Calculated properties

Calculations on beta-divanadium nitride with r2SCAN yield an average volume per atom of 10.3 Å³/atom. With r2SCAN, we obtain for MnCuZn2 (space group Fm-3m) an average volume per atom of 13.2 Å³/atom. With r2SCAN+rVV10, we obtain for CrZrF6 (space group P-1) a crystallographic density Dx of 3.81 g/cm3, a ΔE vs. competing phases of 79 meV per atom and a cohesion energy of 5.40 eV per atom. With r2SCAN, we obtain for RbFeN₂ (space group Fd-3m) a bulk elastic modulus of 125 GPa. Calculations on CrCoBe₄ (space group F-43m) with r2SCAN yield a G of 153 GPa and an elastic modulus of 349 GPa. With r2SCAN, we obtain for CsCl-type cobalt monoaluminide a G of 137 GPa and an elastic modulus of 327 GPa. In experiments on CoAl (Pm-3m), the Young's modulus is 294 GPa (B2). With r2SCAN+rVV10, we obtain for ordered W₀.₅Mo₀.₅S₂ (space group Pm) a calculated energy band gap of 1.04 eV. In the lab, W0.5Mo0.5S2 (alloy, P63/mmc) shows a band gap of 1.4 eV (photoluminescence at ambient conditions). With r2SCAN, we obtain for UPdAs (space group P6₃/mmc) a crystallographic density Dx of 10.95 g/cm3, a cohesion energy of 5.04 eV per atom and a total density of states (TDOS) at EF of 0.217 per eV per atom.